Computed values

compound; space group; system; method; remark; result; experimental value
CoPd2Ni9; I4/mmm, tetragonal; I4/mmm site ordering, fraction of unlike pairs = 67%; r²SCAN; -; "electronic DOS in a window of about ±0.4 eV centered on the Fermi energy 0.999 states/eV per atom; spin polarisation in the vicinity of the Fermi level -71.30 %; largest single-site spin moment (m_max) 1.967 μ_B; ΔE relative to the P4/mmm configuration 8.917 meV/atom"; -
V10NbW; C2/m; C2/m order; r²SCAN; -; "cell parameter a 8.574 Å; cell length b 6.063 Å; unit cell dimension c 6.757 Å; density 7.835 g/cc; average distance from each atom to its closest neighbor 2.553 Å"; -
CsErCdSe3; Cmcm; -; GGA-PBEsol; -; "density 5.902 g/cc; average distance from each atom to its closest neighbor 2.807 Å; cell parameter a 4.229 Å; cell length b 15.79 Å; unit cell dimension c 10.94 Å; mean Er-site bond distance (CN = 6) 2.881 Å"; -
Zr3Au; P4/mmm, tetragonal; -; OFR2; -; cell volume per atom 21.1 Å³ per atom; Zr3Au (Pm-3n): volume = 20.64 Å³/atom (diffraction)
In3CuO; P4/mbm, tetragonal; using the Sc3CuO cell parameters; GGA-PBEsol; -; "reflectivity at 589 nm 65.27 %; refractive index at 589 nm 2.522; imaginary part of the refractive index at 589 nm 4.079; refractive index at 193 nm 0.909; imaginary part of the refractive index at 193 nm 1.775"; -
Sr2Ir; Fm-3m, cubic; -; PET-OMAD-S (machine-learned potential); -; enthalpy of formation -0.02 eV/atom; -
BiAlF6; R-3, rhombohedral; -; HSE06; doubtful: it includes the strain energy of another functional's geometry; enthalpy of formation -3.07 eV/atom; -
RbSeO4; P-1; -; GGA-PBEsol; -; enthalpy of formation -0.98 eV/atom; -
Fe4ZnGa3; R-3m; -1.6% uniaxial strain along [1-100]; HISS; -; magnetic moment per atom 1.28 μ_B/atom; -
SrCd6ZnAg3; Amm2, orthorhombic; under an applied pressure of 4 GPa; HSE06; -; electronic DOS in a window of about ±0.4 eV centered on the Fermi energy 0.346 states/eV per atom; -
ordered Cs0.5K0.5ZnAs; P-3m1, trigonal; -; GGA-PBEsol; -; "cell parameter a 4.213 Å; unit cell dimension c 10.87 Å; density 4.498 g/cc; average distance from each atom to its closest neighbor 2.835 Å"; -
CHI3; P63, hexagonal; under an applied pressure of 3 GPa; GLLB-SC; -; electron effective mass m* 0.66 m0; -
MnPd2Zn; Fm-3m, cubic; -; r²SCAN; -; magnetic moment per atom 1.14 μ_B/atom; -
ordered CaMg0.5Hg0.5Bi2; I-4m2, tetragonal; -; MACE-MPA-0 (machine-learned potential); -; "VRH shear modulus G 11.50 GPa; VRH Young's modulus 31.07 GPa; C11 57.15 GPa; C12 30.26 GPa; C13 24.80 GPa; C33 43.79 GPa"; -
ordered FeSi4As1.5P2.5; P1, triclinic; P1 site ordering, fraction of unlike pairs = 58%; LAK; doubtful: it includes the strain energy of another functional's geometry; enthalpy of formation -0.03 eV/atom; -
Pb6Si3C; I-4m2, tetragonal; -; GGA-PBEsol; doubtful; electronic DOS in a window of about ±0.2 eV centered on the Fermi energy 0.455 states/eV per atom; -
ZrVSi2O7; C2, monoclinic; FM spin arrangement; r²SCAN; -; largest single-site spin moment (m_max) 2.627 μ_B; -
Hf2RuPdP2; P-4m2, tetragonal; -; PET-OMat-S (machine-learned potential); -; "VRH shear modulus G 52.79 GPa; VRH Young's modulus 140.9 GPa; C11 232.7 GPa; C12 81.61 GPa; C13 117.8 GPa; C33 177.9 GPa"; -
Sc2TaPO8; Cmmm, orthorhombic; under an applied pressure of 6 GPa; r²SCAN; -; cell volume per atom 10.4 Å³ per atom; -
ordered Mg0.25Zn0.5Hg0.25S; I-4, tetragonal; -; PET-MAD-S 1.6+D3(BJ) (machine-learned potential); without LO-TO splitting; maximum zone-center phonon frequency (no LO-TO splitting) 353 1/cm; -
Rb3NbSeTe3; R3m, rhombohedral; -; PET-OMat-S (machine-learned potential); -; cell volume per atom 43.8 Å³ per atom; -
Li2PbMnCl6; P-1, triclinic; FM configuration; HSE06; -; magnetic moment per atom 0.50 μ_B/atom; -
BiZnSbO; P4/nmm, tetragonal; -; MACE-MPA-0 (machine-learned potential); -; "C44 17.81 GPa; ν_VRH 0.377; longitudinal sound velocity vl (polycrystalline) 3.482 km/s; aggregate shear-wave velocity VS 1.548 km/s; Debye temperature ΘD from the average sound velocity 190.4 K"; -
Sc4S3; Cmmm, orthorhombic; -4.5% (001) biaxial strain; PET-OMat-S (machine-learned potential); -; "strain energy 43.46 meV/atom; average of the two in-plane principal stresses (tension taken as positive) -8.910 GPa"; -
CaPb2Te3; Immm; -; r²SCAN; -; calculated band gap 1.48 eV; -
Y2RePt3Si4; P-4m2; +1.5% biaxial strain in the (001) plane; r²SCAN; -; calculated band gap 0.00 eV; -
Y2ZnSnO6; C2/m, monoclinic; -; TASK; -; calculated minimum direct energy gap 4.278 eV; -
HfTiCoIn; P4mm, tetragonal; -1% uniaxial deformation along [110]; GGA-PBEsol; -; calculated band gap 0.00 eV; -
anti-rutile Ti2N; -; uniaxial ε_[001] = -4.5%, ε⊥ = 0; r²SCAN; -; "average distance from each atom to its closest neighbor 2.027 Å; shortest center-to-vertex distance in the N coordination polyhedron 2.027 Å; maximum first-shell N–neighbour separation r_max 2.067 Å"; -
Ti2V2C3N; R-3m, rhombohedral; -; HSE06; -; "C33 597.6 GPa; C44 239.1 GPa; ν_VRH 0.209; longitudinal sound velocity vl (polycrystalline) 10.55 km/s; aggregate shear-wave velocity VS 6.400 km/s; Debye temperature ΘD from the average sound velocity 1007 K"; Ti2V2C3N (alloy, Fm-3m): Poisson's ratio = 0.2 (sound velocity)
NaIF6; R-3m, rhombohedral; -; PET-MAD-S 1.6 (machine-learned potential); -; min. optical phonon freq. at Γ (imag. as negative) -130.1 1/cm; -
C5H5BO4; P21/c; +2.4% biaxial strain in the (001) plane; GW (G0W0@r2SCAN); -; calculated band gap 5.45 eV; -